Formula  Symmetry  System  Theory  Remark  Highest-frequency Γ mode without LO–TO splitting [cm^-1]  observed
ZnO (zinc oxide)  -  -  PBEsol  without LO-TO splitting  535  highest zone-centre phonon 551.7 cm⁻¹ (single crystal, 10 K, inelastic neutron scattering)
NbRh  P4/mmm  +1.6% biaxial strain in the (100) plane, other dimensions held  PBEsol  without LO-TO splitting  202  -
CaGeTe2  R-3m  at 3 GPa  PBEsol  without LO-TO splitting  212  -
InGa4AlSb6  P3m1  -3% uniaxial strain along [11-20]  SOGGA  without LO-TO splitting  326  -